First-principles data

r²SCAN with spin-orbit coupling, self-consistent gives Mn4Tl3As4 (I4/mmm) a self-consistent anisotropy constant K in r2SCAN of 0.58 MJ/m³ and a self-consistent anisotropy energy per magnetic atom in r2SCAN of 0.233 meV.
r2SCAN predicts that CuBiBaF7 (P21/c, monoclinic) (remark: the magnetic order is undecided) has a net moment of 0.1 μB/atom.
r2SCAN gives the (01-12) facet of calcite-type scandium borate a surface energy of 1.1 J/m2.
r²SCAN+rVV10 predicts that PNO5 (Pmna) has a net moment of 0.0 μB/atom.
DD-r²SCANH with spin-orbit coupling predicts that Pd2Y2O7 (Fd-3m, cubic) has an excess of the least direct gap over the band gap by DD-r2SCANH of 0.43 eV.
r2SCAN predicts that the (103) facet of Fe8Nb3Zr (I-42d, tetragonal) has a surface energy of 2.7 J/m2.
r²SCAN+rVV10 predicts that copper disulfide (P-421m, tetragonal) has a computed band gap of 0.0 eV. Measurements on CuS2 (Pa-3) find a band gap of 0 eV (a metal, no gap).
r2SCAN predicts that W3TiSi2 (P3212, trigonal) has a density of 12.49 g/cm³, an energy above competing phases of 32 meV/atom, a cohesive energy of 6.66 eV/atom and a states at Fermi level of 0.60 per eV per atom.
r²SCAN+DMFT at 600 K with a fixed double counting, paramagnetic predicts that Zr3Rh2In3 (P-62m) has a paramagnet's gap by DMFT of 0.0 eV, a mass enhancement by DMFT of 1.02, an electronic heat capacity coefficient γ by DMFT, per formula unit of 6.8 mJ/(mol K²), a largest instantaneous local moment along one axis by DMFT of 1.21 μB and a paramagnet's largest lasting local moment along one axis by DMFT of 0.02 μB.
r²SCAN+U gives VMnBO4 (Pnma, orthorhombic) a volume of 10 Å³/atom.
r2SCAN predicts that Zr3MnN5 (P63/mmc, hexagonal) has a volume of 12 Å³/atom.
r²SCAN+rVV10 gives RbAgSnBi2 (I4mm) an energy of formation of -0.2 eV/atom.
r²SCAN+rVV10 gives AlGaMnTe4 (P-1, triclinic) a largest atomic moment of 4.30 μB, a magnetisation of 0.00 T and a lead of parallel spins over the best other order of -101 meV per magnetic atom.
derived from spin-polarised G0W0 from HSE06 gives Ag2Cu(SO4)F2 (Cm) (start: HSE06) a widening of HSE06's gap by G0W0 of 1.94 eV.
r2SCAN predicts that the (110) surface of MnCu (P4/mmm) has a work function of 4.0 eV.
r2SCAN gives SnSi3 (P2/m) a density of 3.56 g/cm³, an energy above competing phases of 65 meV/atom, a cohesive energy of 4.25 eV/atom and a states at Fermi level of 0.09 per eV per atom.
r²SCAN+rVV10 gives MnP-type RhSb an energy of formation of -0.5 eV/atom.
r2SCAN gives the (010) surface of NaCuHfS3 (Cmcm) an ionization energy of 3.0 eV.
r2SCAN predicts that Pd3TiSi3 (Cmcm, orthorhombic) has a density of 7.40 g/cm³, an energy above competing phases of 50 meV/atom, a cohesive energy of 5.05 eV/atom and a states at Fermi level of 0.29 per eV per atom.
r²SCAN+U predicts that BiCu3Fe4O12 (Im-3) has an energy of formation of -1.3 eV/atom.
BEEF-vdW gives CoZnB (Cmcm) (compare: mixture) a formation energy in BEEF-vdW of -0.137 eV per atom, a spread of the formation energy over BEEF-vdW's ensemble of 0.081 eV per atom, a spread of the energy above the mixture of its competing phases of 13 meV per atom and a share of the ensemble in which it lies below the mixture of its competing phases of 0.00 %.
r2SCAN gives Mn4MoHf (F-43m, cubic) a shear modulus of 83 GPa and a Young's modulus of 200 GPa.
r²SCAN+U predicts that IrMn2O6 (P321, trigonal) has a volume of 10 Å³/atom.
r2SCAN gives SrHfF6 (Fm-3m) a density of 3.66 g/cm³, an energy above competing phases of 51 meV/atom and a cohesive energy of 5.81 eV/atom.